Q: What does GGA-PBE give for LaCu$_2$InO$_4$ [C2/m, monoclinic] ((001) biaxial strain, ε = +1%)?
A: The E(ε) − E(0) is 1.462 meV atom⁻¹ and the average in-plane stress (σ$_{xx}$ + σ$_{yy}$)/2 (tensile > 0) is 1.432 GPa.

Task: estimate the GW (G0W0 from PBEsol) result for hexagonal Ge$_2$Bi$_2$Te$_5$ [P$\bar{3}$m1, trigonal].
Answer: calculated band gap 0.85 eV

Task: estimate the PET-MAD-S 1.6 (machine-learned potential) result for HfZrVN3 [P3m1].
Answer: average volume per atom 10.8 Å^3/atom

Q: What does GGA-PBEsol give for GaAl$_2$N$_3$ [P3m1, trigonal] ((10$\bar{1}$0) biaxial strain, ε = +0.75%)?
A: The average volume per atom is 10.9 Å^3/atom.

Task: estimate the MACE-MPA-0 (machine-learned potential) result for HfTiO4 [R-3m] (at 15 GPa).
Answer: average volume per atom 9.6 Å^3/atom

Task: estimate the PBEsol+D3(BJ) result for Li$_6$O$_2$ClBr [P4/mmm, tetragonal] (remark: doubtful).
Answer: reciprocal of the direction-averaged inverse hole effective mass 1.070 m0

Q: What does WC give for δ-tungsten mononitride [P$\bar{6}$m2, hexagonal] ((0001) biaxial strain, ε = +2%) (remark: doubtful)?
A: The E(ε) − E(0) is 15.08 meV atom⁻¹.

Task: estimate the GGA-PBEsol result for PbCdTe$_2$ [R$\bar{3}$m, rhombohedral] ((11$\bar{2}$0) biaxial strain, ε = +1%).
Answer: average volume per atom 30.2 Å^3/atom

Q: What does GGA-PBEsol give for IrPtCu6 [P-6m2]?
A: The average volume per atom is 12.3 Å^3/atom.

Q: What does rigid-ion Morse (force field) give for ilmenite-type SnMnO$_3$ (P = 5 GPa)?
A: The average volume per atom is 11.7 Å^3/atom.
As measured, SnMnO3 (R-3) at ambient pressure has a volume of 12.02 Å³/atom (diffraction).

Task: estimate the r²SCAN result for TaNbCN [R3m, rhombohedral] ((10$\bar{1}$0) biaxial strain, ε = +2%).
Answer: electronic density of states near the Fermi level (within about 0.2 eV) 0.271 states/eV per atom and average Fermi velocity 8.105 10⁵ m/s

Q: What does GGA-PBE give for Tl$_5$Cl$_4$I [P4/mmm, tetragonal] (remark: doubtful)?
A: The m$_e$* is 0.81 m0.

Q: What does GGA-PBEsol give for AuSn$_2$Sb$_2$ [C222, orthorhombic]?
A: The electronic density of states near the Fermi level (within about 0.2 eV) is 0.501 states/eV per atom.

Task: estimate the PBEsol+SOC result for TaNbP$_2$ [P$\bar{6}$m2, hexagonal] (+2.25% (0001) biaxial strain, out-of-plane dimension fixed).
Answer: calculated band gap 0.00 eV

Q: What does GGA-PBEsol give for an ultrathin sheet of GeBi$_2$Te$_4$?
A: The lowest optical-branch frequency at the BZ center (negative for an imaginary mode) is 29.48 1/cm.

Task: estimate the PET-OMat-S+D3(BJ) (machine-learned potential) result for Sr$_2$PdO$_3$ [Immm, orthorhombic] (-1% uniaxial deformation along [001]) (remark: without LO-TO splitting).
Answer: highest-frequency Γ mode without LO–TO splitting 618 1/cm

Task: estimate the r²SCAN+rVV10 result for WMoSe$_2$Te$_2$ [P$\bar{6}$m2, hexagonal] (+2.4% (0001) biaxial strain, out-of-plane dimension fixed).
Answer: calculated band gap 0.54 eV

Q: What does PBE+D3(BJ) give for AlB2P3 [Amm2]?
A: The formation energy per atom is 0.33 eV atom⁻¹.

Q: What does GGA-PBE give for Sn$_2$SiGeO$_8$ [Immm, orthorhombic] ((001) biaxial strain, ε = +1%)?
A: The m$_e$* is 0.19 m0.

Task: estimate the GGA-PBE result for InAl$_2$GaS$_6$ [Cm, monoclinic].
Answer: formation energy per atom -0.76 eV atom⁻¹

Q: What does GGA-PBEsol give for GaAlNAs [P3m1, trigonal] (+3% uniaxial deformation along [1$\bar{1}$00])?
A: The electronic density of states near the Fermi level (within about 0.2 eV) is 0.133 states/eV per atom and the σ (uniaxial, tension positive) is 2.037 GPa.

Task: estimate the GGA-PBE result for NbNiSi [P4$_2$22, tetragonal].
Answer: mass per unit volume 6.379 g/cm^3, avg. NN distance r$_{NN}$ 2.440 Å, lattice parameter along the a axis 5.720 Å and cell length c 5.718 Å

Q: What does rVV10 give for SnSbCl [P3m1] (at 2 GPa)?
A: The average volume per atom is 29.8 Å^3/atom.

Task: estimate the PET-OMat-S (machine-learned potential) result for Al$_2$PAs [Pm, monoclinic] (using the Ga$_2$PAs cell parameters) (remark: without LO-TO splitting).
Answer: highest-frequency Γ mode without LO–TO splitting 418 1/cm

Q: What does BLYP give for cubic perovskite sodium niobate (remark: doubtful)?
A: The reciprocal of the direction-averaged inverse hole effective mass is 1.652 m0.

Task: estimate the GGA-PBEsol result for Pb$_2$AlNbO$_6$ [Pmm2, orthorhombic].
Answer: mass per unit volume 8.586 g/cm^3, avg. NN distance r$_{NN}$ 2.036 Å, lattice parameter along the a axis 3.926 Å, lattice parameter b 7.803 Å, cell length c 3.979 Å and mean distance between the aluminum site and the 6 closest atoms 1.960 Å

Q: What does GGA-PBEsol give for CdZnSSe [P3m1, trigonal] (P = 4 GPa)?
A: The calculated band gap is 0.67 eV.
As measured, Cd0.5Zn0.5S0.5Se0.5 (wurtzite, P63mc) has a band gap of 2.43 eV (film, 300 K, optical transmission).

Q: What does GGA-PBEsol give for NbSiC$_2$ [P3m1, trigonal]?
A: The formation energy per atom is 0.05 eV atom⁻¹.

Task: estimate the rSCAN result for SnGe$_7$ [P3m1, trigonal] (remark: doubtful: it includes the strain energy of another functional's geometry).
Answer: formation energy per atom 0.04 eV atom⁻¹

Q: What does MACE-MPA-0 (machine-learned potential) give for HgO2 [Pa-3]?
A: The lowest optical-branch frequency at the BZ center (negative for an imaginary mode) is 37.99 1/cm.

Q: What does EAM (force field) give for PtCuAl$_3$ [P$\bar{3}$m1, trigonal] (remark: doubtful: it relaxed to a cell whose proportions differ from the given one's by over 8%)?
A: The C$_{44}$ is 20.14 GPa, the Hill-averaged Poisson ratio is 0.444, the longitudinal wave velocity of the polycrystalline aggregate is 3.802 km s⁻¹, the S-wave velocity of the polycrystalline material is 1.211 km s⁻¹ and the elastic Debye temperature θ$_D$ is 163.3 K.

Task: estimate the LDA result for Mg$_2$PtO$_4$ [Imma, orthorhombic].
Answer: reciprocal of the direction-averaged inverse hole effective mass 1.522 m0